First-principles data

Q: What does r²SCAN+D3(BJ) give for SrPb2Br5Cl (space group Cm)?
A: The computed min. direct gap is 3.824 eV.

Q: What does WC give for Al2Be2Si2P5N (space group P1) (-1.2% [100] uniaxial strain)?
A: The computed min. direct gap is 0.915 eV.

Task: estimate the HSE06 result for GaSc2N3 (space group C2/c).
Answer: computed min. direct gap 2.581 eV

As measured, unstrained InS (orthorhombic, Pnnm) has a smallest direct gap of 2.58 eV (single crystal, 10 K, optical absorption).
Task: estimate the r2SCAN result for InS (space group Pnnm) (-3.6% biaxial (100) strain at constant perpendicular cell length).
Answer: computed min. direct gap 2.299 eV